Calculated properties

We ran r2SCAN on the (110) surface of Ba2ScSbO6 (space group Fm-3m) and found that its surface energy γ is 1.46 J m⁻².
When Zn2SeS (space group P-4m2, No. 115) is calculated with HSE06, the calculated min. direct gap is 2.68 eV, the ρ_calc is 4.67 g/cm3 and the formation energy with respect to competing phases is 11 meV per atom.
When Fe2PrB2 (space group I4/mmm, No. 139) is calculated with r²SCAN+rVV10, the B0 is 140 GPa.
We ran r²SCAN+rVV10 on a (010) slab of CdLuCsTe3 (space group Cmcm, No. 63) (remark: may be polar) and found that its surface energy γ is 0.63 J m⁻².
When Cu5Pd3 (space group Im-3m, No. 229) is calculated with r2SCAN, the B0 is 172 GPa.
When a (111) slab of AlNi6Mn (space group Fm-3m, No. 225) is calculated with r2SCAN, the surface energy γ is 2.12 J m⁻².
We ran r2SCAN on MgTe (space group F-43m, No. 216) and found that its average volume per atom is 33.8 Å³ per atom. Experimentally, MgTe (P63mc) has a volume of 32.42 Å³/atom (diffraction).
We ran r2SCAN on Bi4Pd4Zr3 (space group I-42m, No. 121) and found that its calculated electronic band gap is 0.46 eV.
We ran r²SCAN+rVV10 on SnCdP2 chalcopyrite and found that its average volume per atom is 25.2 Å³ per atom.
We ran HSE06 on NpBi6O12 (space group R-3, No. 148) and found that its ΔEf is -1.52 eV per atom.
We ran r2SCAN on Al3LiP2Se2 (space group P-4m2, No. 115) and found that its ΔEf is -0.99 eV per atom.
When a (10-10) slab of V2GeC MAX phase is calculated with r2SCAN, the WF is 4.05 eV.
We ran HSE06 on Mn3Se2S4 (space group P2_1/c, No. 14) and found that its calculated min. direct gap is 1.92 eV.
When Mn2GeO4 (space group Pnma) is calculated with r²SCAN+U, the ρ_calc is 4.78 g/cm3 and the formation energy with respect to competing phases is -23 meV per atom. In the lab, Mn2GeO4 (Pnma) shows a density of 4.79 g/cm³ (α, olivine type, X-ray density).
When MoSeS (space group P-3m1, No. 164) is calculated with HSE06, the calculated min. direct gap is 1.99 eV.
When AcOF (space group F-43m, No. 216) is calculated with r²SCAN+rVV10, the ΔEf is -4.14 eV per atom.
When ZrMoN2 (space group P4/mmm) (no spin) is calculated with r2SCAN, the calculated electronic band gap is 0.00 eV.
We ran r2SCAN on a (102) slab of chalcopyrite InLiTe2 (space group I-42d, No. 122) and found that its surface energy γ is 0.36 J m⁻².
When Fe5Ge2 (space group C2/m, No. 12) is calculated with r²SCAN+rVV10, the net magnetization is 1.86 μ_B/atom.
We ran G0W0 with the Bethe-Salpeter equation (from r²SCAN) on ZnK2Te2 (space group Ibam, No. 72) (remark: estimated for the indirect exciton, with the direct one at 3.12 eV) and found that its calculated Eg^opt (G0W0+BSE) is 2.99 eV. In the lab, it shows a band gap of 3.0 eV (powder, optical).
We ran QSGW with the vertex on wurtzite LiBr (space group P6_3mc, No. 186) and found that its Eg^dir (QSGW + vertex) is 8.24 eV and its vertex-corrected QSGW band gap is 8.24 eV. Experimentally, LiBr (Fm-3m) has a band gap of 7.6 eV. Experimentally, LiBr (rock salt, Fm-3m) has a band gap of 7.6 eV (mostly low-temperature values).
We ran r²SCAN+rVV10 on BiY4Te3 (space group I4/mmm, No. 139) and found that its average volume per atom is 29.5 Å³ per atom.
We ran r2SCAN on O-phase AlNbTi2 and found that its net magnetization is 0.00 μ_B/atom.
We ran HSE06 on YBiTe3 (space group R3m) and found that its calculated min. direct gap is 1.41 eV and its calculated Eg^SOC is 0.13 eV.
When Al2CuMn (space group P4/mmm, No. 123) (NM calculation) is calculated with r2SCAN, the average volume per atom is 12.5 Å³ per atom.
We ran r2SCAN on ZnZr2C (space group Cmcm, No. 63) and found that its ρ_calc is 6.59 g/cm3, its formation energy with respect to competing phases is 11 meV per atom, its E_coh is 5.80 eV per atom and its electronic DOS g(EF) is 0.37 per eV per atom.
We ran r2SCAN on Ni4CaP3 (space group P4/mmm, No. 123) and found that its ρ_calc is 5.80 g/cm3, its formation energy with respect to competing phases is 26 meV per atom, its E_coh is 4.61 eV per atom and its electronic DOS g(EF) is 0.59 per eV per atom.
When CoK2CsO2 (space group I4/mmm, No. 139) is calculated with r2SCAN, the ρ_calc is 3.72 g/cm3, the formation energy with respect to competing phases is -22 meV per atom and the E_coh is 3.35 eV per atom.
We ran r2SCAN on Pd2AcB (space group P6_222, No. 180) and found that its ΔEf is -0.60 eV per atom.
When Zr3Te2 (space group I4/mmm, No. 139) is calculated with r²SCAN+rVV10, the ρ_calc is 6.86 g/cm3, the formation energy with respect to competing phases is 43 meV per atom, the E_coh is 5.44 eV per atom and the electronic DOS g(EF) is 0.37 per eV per atom.
We ran r2SCAN on AlIn3N4 (space group Cm, No. 8) and found that its B0 is 154 GPa.
We ran PBEsol+DMFT at 600 K with a fixed double counting on Al5Mn2 (space group P6_3/mmc, No. 194) and found that its magnetic-ion share of the DMFT DOS at the gap edge where that share is smaller (0 if gapless or if a wide band sets the gap) is 0.00 % and its mean persistent Mn moment (DMFT) is 1.47 μ_B.